Computed values

P2O2F4 (space group No. 4) by HSE06 -> calculated band-gap energy 6.83 eV
WPb3O6 (space group No. 5) by r²SCAN -> volume 16.2 A^3/atom
spinel Sc2ZnS4 by B3LYP -> calculated minimum direct band gap 2.01 eV, density 3.13 g/cm³; vs measured: band gap 2.1 eV (powder, 300 K, optical)
MoNaK2F6 (space group No. 225) by r²SCAN -> modulus of rigidity (G) 25 GPa, Young's modulus 63 GPa
GaMn2Sc (space group No. 59) by r²SCAN -> highest magnetic moment on any atom 3.58 μB, net magnetization 0.00 T, abs((N_↑ − N_↓)/(N_↑ + N_↓)) at EF 0.0 %, energy advantage of parallel spin alignment over the best alternative arrangement -90 meV per magnetic atom
CsLiMg2Bi2 (space group C2/m) by HSEsol -> magnetization M 0.00 μ_B/atom
CuNaS (space group No. 67) by HSE06 -> volume 19.0 A^3/atom
ordered CsI0.5Br0.5 (space group No. 123) by HSE06 -> calculated minimum direct band gap 4.77 eV, density 4.27 g/cm³, energy relative to the most stable decomposition products 37 meV/atom